Computed values

[r2SCAN] 3R-AgNiO2 (R-3m): mean atomic volume = 11.3 A^3/atom; vs experiment: volume = 11.45 Å³/atom (diffraction)
[r2SCAN+rVV10] RbHgBr3 (C2/c): mean atomic volume = 34.7 A^3/atom
[r2SCAN] W5N6 (P6_3/mcm): mean atomic volume = 10.6 A^3/atom
[r2SCAN] Sc3GaO6 (R-3): mean atomic volume = 11.4 A^3/atom
[r2SCAN] Ca2Pd2Bi (Immm): mean atomic volume = 23.5 A^3/atom
[r2SCAN] LaNiSi3 (I4mm): mean atomic volume = 16.9 A^3/atom
[HSE06+D3] BaTeO3 (P21/m): mean atomic volume = 17.9 A^3/atom; vs experiment: volume = 18.76 Å³/atom (diffraction)
[r2SCAN] Ag16BiMg7O32 (I-4), spin-paired calculation: mean atomic volume = 11.7 A^3/atom